DFT results

Calculations on Nb3S2 (space group I4/mmm) with r2SCAN meta-GGA yield an elastic shear modulus of 49 GPa and an E-modulus of 118 GPa.

Calculations on triclinic CrVP4O14 (space group P1, No. 1) with r²SCAN+U+rVV10 yield an elastic shear modulus of 46 GPa and an E-modulus of 113 GPa.

With r2SCAN meta-GGA, we obtain for orthorhombic Zn2Au10Ca (space group Fmmm, No. 69) an elastic shear modulus of 18 GPa and an E-modulus of 53 GPa.

Calculations on cubic Zn3Zr3N (space group Fd-3m, No. 227) with r2SCAN meta-GGA yield an elastic shear modulus of 87 GPa and an E-modulus of 216 GPa.

Calculations on hexagonal Ni2SbTe2 (space group P63/mmc, No. 194) with r²SCAN+rVV10 yield an elastic shear modulus of 26 GPa and an E-modulus of 67 GPa.

Calculations on hexagonal Y5Si3 (space group P63/mcm, No. 193) with r2SCAN meta-GGA yield an elastic shear modulus of 57 GPa and an E-modulus of 136 GPa.

With r2SCAN meta-GGA, we obtain for monoclinic BiNb5 (space group C2/m, No. 12) an elastic shear modulus of 60 GPa and an E-modulus of 161 GPa.

With r²SCAN+rVV10, we obtain for monoclinic Mg2Ba2P3 (space group C2/m, No. 12) an elastic shear modulus of 35 GPa and an E-modulus of 85 GPa.

Calculations on monoclinic Ru16CuBa7O48 (space group Cm, No. 8) with r²SCAN+U yield an elastic shear modulus of 35 GPa and an E-modulus of 91 GPa.

With r2SCAN meta-GGA, we obtain for orthorhombic Ga3CrMg2 (space group Cmcm, No. 63) an elastic shear modulus of 42 GPa and an E-modulus of 105 GPa.

With r²SCAN+rVV10, we obtain for tetragonal Cu2WSe4 (copper tungsten selenide) (space group I-42m, No. 121) an elastic shear modulus of 19 GPa and an E-modulus of 48 GPa.

With r²SCAN+rVV10, we obtain for gamma-magnesium dihydride (space group Pbcn, No. 60) an elastic shear modulus of 37 GPa and an E-modulus of 89 GPa.

With r²SCAN+U, we obtain for rhombohedral Ni7Sr9O21 (space group R-3c, No. 167) an elastic shear modulus of 61 GPa and an E-modulus of 157 GPa.

Calculations on LuMgCuAs2 (space group P3m1) with r2SCAN meta-GGA yield an elastic shear modulus of 45 GPa and an E-modulus of 111 GPa.

With r2SCAN meta-GGA, we obtain for NaCrO(AsO4) (space group C2/c) an elastic shear modulus of 57 GPa and an E-modulus of 145 GPa.

Calculations on cubic NiFe (space group Fd-3m, No. 227) with r2SCAN meta-GGA yield an elastic shear modulus of 75 GPa and an E-modulus of 199 GPa.

Calculations on cubic InAgSc2 (space group Fm-3m, No. 225) with r2SCAN meta-GGA yield an elastic shear modulus of 40 GPa and an E-modulus of 103 GPa.

Calculations on cubic Sc4Ge3 (space group I-43d, No. 220) with r2SCAN meta-GGA yield an elastic shear modulus of 55 GPa and an E-modulus of 137 GPa.

With r²SCAN+rVV10, we obtain for monoclinic HgCu2SiSe3S (space group Cm, No. 8) an elastic shear modulus of 26 GPa and an E-modulus of 70 GPa.

With r2SCAN meta-GGA, we obtain for Er2UCo2 (space group C2/m) an elastic shear modulus of 40 GPa and an E-modulus of 104 GPa.

Calculations on rhombohedral Al31NbSb8As24 (space group R3m, No. 160) with r²SCAN+rVV10 yield an elastic shear modulus of 39 GPa and an E-modulus of 98 GPa.

With r²SCAN+rVV10, we obtain for cubic NbSnSrNaO6 (space group F-43m, No. 216) an elastic shear modulus of 103 GPa and an E-modulus of 261 GPa.

With DFT-LDA, we obtain for orthorhombic NiVP (space group Pnma, No. 62) an elastic shear modulus of 111 GPa and an E-modulus of 291 GPa.

Measurements on FeAl (Pm-3m) find a Young's modulus of 260 GPa. Calculations on tetragonal FeAl (iron monoaluminide) (space group P4/mmm, No. 123) with r2SCAN meta-GGA yield an elastic shear modulus of 58 GPa and an E-modulus of 148 GPa.

Calculations on trigonal Bi2Ge2Se5 (space group P-3m1, No. 164) with r2SCAN meta-GGA yield an elastic shear modulus of 19 GPa and an E-modulus of 46 GPa.

Calculations on orthorhombic V4C3 (space group Cmmm, No. 65) with r2SCAN meta-GGA yield an elastic shear modulus of 168 GPa and an E-modulus of 413 GPa.

With r²SCAN+rVV10, we obtain for La2NiP (space group Cmcm) an elastic shear modulus of 28 GPa and an E-modulus of 73 GPa.

With r²SCAN+rVV10, we obtain for monoclinic GaNdSi2O7 (space group P21/c, No. 14) an elastic shear modulus of 78 GPa and an E-modulus of 203 GPa.

When Ta0.5Fe0.5 (alloy, R-3m) is measured, the Young's modulus is 271 GPa (nanoindentation). Calculations on rhombohedral FeTa (space group R-3m, No. 166) with r2SCAN meta-GGA yield an elastic shear modulus of 99 GPa and an E-modulus of 254 GPa.

With r2SCAN meta-GGA, we obtain for hexagonal AlBeLa3S7 (space group P63, No. 173) an elastic shear modulus of 28 GPa and an E-modulus of 72 GPa.

With r2SCAN meta-GGA, we obtain for tetragonal Ga2Ag9Sr (space group I41/amd, No. 141) an elastic shear modulus of 19 GPa and an E-modulus of 52 GPa.

With r2SCAN meta-GGA, we obtain for tetragonal RuErAsO (space group P4/nmm, No. 129) an elastic shear modulus of 53 GPa and an E-modulus of 138 GPa.